{"formula": "Sc3BiO", "sg": "Pm-3m", "xc": "DFT-PBEsol", "formation energy [eV atom⁻¹]": -1.45}
{"formula": "Ti3TaSn2", "sg": "P-3m1", "xc": "DFT-PBEsol", "B_0 [GPa]": 139}
{"formula": "HgZn3Se2Te2", "sg": "Pmm2", "xc": "DFT-PBEsol", "remark": "without LO-TO splitting", "maximum zone-center phonon frequency (no LO-TO splitting) [1/cm]": 206}
{"formula": "La2FeIr4Pb3", "sg": "P-4m2", "xc": "optB88-vdW", "remark": "doubtful: it includes the strain energy of another functional's geometry", "formation energy [eV atom⁻¹]": -0.03}
{"formula": "Ir2Co2NiAl5", "sg": "C2/m", "xc": "DFT-PBEsol", "mean distance d_avg of the 14 nearest atoms from the Ni site [Å]": 2.683}
{"formula": "Sc3SnN2", "sg": "P63/mmc", "xc": "DFT-HSE06", "elastic stiffness c33 [GPa]": 284.6, "elastic stiffness c44 [GPa]": 96.61, "Voigt-Reuss-Hill Poisson ratio ν_VRH": 0.205, "longitudinal wave velocity of the polycrystalline aggregate [km/s]": 7.321, "transverse sound velocity v_t of the polycrystalline aggregate [km/s]": 4.457, "Debye temperature from elastic constants [K]": 595.9}
{"formula": "C10H10O4Te2", "sg": "P-1", "case": "under 1 GPa pressure", "xc": "HSE06+D3", "V/N [Å³/atom]": 10.8}
{"formula": "Nb4TaC5", "sg": "I4/m", "xc": "BEEF-vdW", "formation energy [eV atom⁻¹]": -0.60}
{"formula": "L12 SnNi3", "xc": "WC", "density of states N(E) averaged over approximately E_F ± 0.2 eV [states/eV per atom]": 0.691, "average v_F [10⁵ m/s]": 1.486}
{"formula": "chromium(III) telluride (Cr2Te3)", "sg": "R-3", "xc": "DFT-HSE06", "remark": "doubtful: it includes the strain energy of another functional's geometry", "formation energy [eV atom⁻¹]": -0.49}
{"formula": "C4H9NO2Te", "sg": "P-1", "xc": "HSE06+D3", "calculated direct gap E_g,dir [eV]": 3.982}
{"formula": "Ga5Al3Te3Se5", "sg": "P3m1", "case": "under 1 GPa pressure", "xc": "HSE06+D3", "m_e* [m_0]": 0.48}
{"formula": "Ti4RhCu", "sg": "Cmmm", "xc": "PET-MAD-S 1.6 (machine-learned potential)", "B_0 [GPa]": 134}
{"formula": "Rb2SBr4", "sg": "I4/mmm", "case": "+4.5% shear strain between [100] and [001]", "xc": "PBEsol0", "calculated direct gap E_g,dir [eV]": 3.870}
{"formula": "RuCu3Co5", "sg": "I-4m2", "xc": "DFT-r2SCAN", "formation energy [eV atom⁻¹]": 0.67}
{"formula": "SnGeSe2", "sg": "Pm", "case": "+1.5% uniaxial strain along [010], other dimensions held", "xc": "rev-vdW-DF2", "calculated band gap [eV]": 0.66}
{"formula": "Pt2CoAl3", "sg": "P4/mmm", "xc": "LDA (VWN)", "density of states N(E) averaged over approximately E_F ± 0.2 eV [states/eV per atom]": 0.545}
{"formula": "O3-lithium chromium oxide", "case": "uniaxially strained by +1.6% along [0001]", "expt.": "unstrained LiCrO2 (R-3m): highest zone-centre phonon = 589 cm⁻¹ (powder, Raman scattering at ambient conditions)", "xc": "MACE-MPA-0 (machine-learned potential)", "remark": "not the ground state; without LO-TO splitting", "maximum zone-center phonon frequency (no LO-TO splitting) [1/cm]": 509}
{"formula": "MgCd2Zn2O5", "sg": "Cm", "xc": "PET-OMat-S (machine-learned potential)", "B_0 [GPa]": 108}
{"formula": "Co2PdPtNi5", "sg": "P-1", "case": "P-1 order with 100% unlike pairs", "xc": "DFT-PBEsol", "remark": "doubtful: it relaxed to a cell whose proportions differ from the given one's by over 8%", "magnetization M [μ_B/atom]": 0.85}
{"formula": "CuTaNbSb3", "sg": "I212121", "xc": "DFT (LDA)", "remark": "doubtful: it includes the strain energy of another functional's geometry", "formation energy [eV atom⁻¹]": -0.09}
{"formula": "Nb2Sn2S7Se", "sg": "P3m1", "xc": "r2SCAN+rVV10", "elastic stiffness c33 [GPa]": 36.15, "elastic stiffness c44 [GPa]": 11.41, "Voigt-Reuss-Hill Poisson ratio ν_VRH": 0.232}
{"formula": "SrBi2S4", "sg": "R-3m", "xc": "DFT (LDA)", "lowest zone-centre optic mode frequency (negative when imaginary) [1/cm]": 37.09}
{"formula": "Ta4RuAu", "sg": "P4/mmm", "xc": "PET-OMat-S (machine-learned potential)", "remark": "doubtful: it relaxed to a cell whose proportions differ from the given one's by over 8%", "G_Hill [GPa]": 25.58, "modulus of elasticity (Hill average) [GPa]": 73.55, "elastic stiffness c11 [GPa]": 261.4, "elastic stiffness c12 [GPa]": 128.9, "elastic stiffness c13 [GPa]": 205.5, "elastic stiffness c33 [GPa]": 232.6}
{"formula": "VCrB2", "sg": "P-1", "xc": "DFT-r2SCAN", "calculated density [g cm⁻³]": 6.019, "average distance from each atom to its closest neighbor [Å]": 1.972, "lattice parameter a [Å]": 4.216, "b-axis length [Å]": 5.948, "unit cell dimension c [Å]": 6.567}
{"formula": "Ti6GeSb", "sg": "Pm-3", "xc": "DFT-r2SCAN", "formation energy [eV atom⁻¹]": -0.43}
{"formula": "DyTlSe2", "sg": "R-3m", "xc": "DFT-HSE06", "remark": "doubtful: the run may have ended in a false, metastable or unconverged electronic or spin state", "magnetization M [μ_B/atom]": 1.23}
{"formula": "Ni7PdAl4", "sg": "Pm", "xc": "MACE-MPA-0 (machine-learned potential)", "V/N [Å³/atom]": 11.9}
{"formula": "tungsten semicarbide (W2C)", "sg": "P-31m", "case": "+2% biaxial strain parallel to (11-20)", "xc": "DFT (LDA)", "density of states N(E) averaged over approximately E_F ± 0.2 eV [states/eV per atom]": 0.610}
{"formula": "RbInHf2O6", "sg": "P4/mmm", "xc": "MACE-MPA-0 (machine-learned potential)", "elastic stiffness c44 [GPa]": 45.41, "Voigt-Reuss-Hill Poisson ratio ν_VRH": 0.270, "longitudinal wave velocity of the polycrystalline aggregate [km/s]": 5.548, "transverse sound velocity v_t of the polycrystalline aggregate [km/s]": 3.116, "Debye temperature from elastic constants [K]": 415.2}
{"formula": "AtIBr2", "sg": "Cmc21", "case": "at 2 GPa", "xc": "r2SCAN+D3(BJ)", "V/N [Å³/atom]": 34.4}
{"formula": "CsSbTe2", "sg": "R3m", "case": "+1.2% shear strain between [0001] and [11-20]", "xc": "TASK", "m_e* [m_0]": 0.20}